FeCoCd (space group #156)
functional: DFT (PBEsol)
formation energy: 0.36 eV/atom

ZrMoSi (space group #62)
functional: AM05
density of states within about 0.4 eV of the Fermi level: 0.485 states/eV per atom

Cs2KCrBrCl5 (space group I4mm)
functional: BEEF-vdW
remark: doubtful
hole mass (harmonic mean over directions): 6.288 m_e

UAs2 (space group #62)
functional: r2SCAN meta-GGA
computed band gap: 0.00 eV
measured: UAs2 (P4/nmm): band gap 0 eV (a metal, no gap)

Ga2STe2 (space group #44), under biaxial strain of +0.75% in the (100) plane
functional: HLE17
computed band gap: 1.85 eV

C14H10N4O4 (space group #2), uniaxial strain ε = -2.4% along [100]
functional: rev-vdW-DF2
computed band gap: 2.40 eV

Nb3MoAl4 (space group #25)
functional: HSE06 hybrid DFT
remark: doubtful: it includes the strain energy of another functional's geometry
energy relative to the I4mm order: -4.034 meV/atom

Fe3Co3Pd4 (space group #156)
functional: EAM (force field)
shear modulus (Hill average): 51.06 GPa
Young's modulus (Hill average): 138.6 GPa
elastic constant C11: 245.2 GPa
elastic constant C12: 151.5 GPa
elastic constant C13: 104.3 GPa
elastic constant C33: 249.2 GPa

Sc3InO (space group Pm-3m)
functional: DFT (PBEsol)
formation energy: -1.59 eV/atom

TiZr6Bi (space group #147)
functional: r2SCAN meta-GGA
density: 7.386 g/cm³
mean distance to the nearest neighbour: 2.866 Å
lattice constant a: 7.968 Å
lattice constant c: 9.864 Å

perovskite LuGaO3
functional: SevenNet-l3i5 (machine-learned potential)
energy relative to the C2/m structure: -89.98 meV/atom

BaFeS2O8 (space group #164), uniaxial strain ε = +0.75% along [0001]
functional: r2SCAN meta-GGA
largest spin moment on one atom: 3.597 μB
energy relative to the unstrained cell: 0.147 meV/atom
uniaxial stress, positive in tension: 0.438 GPa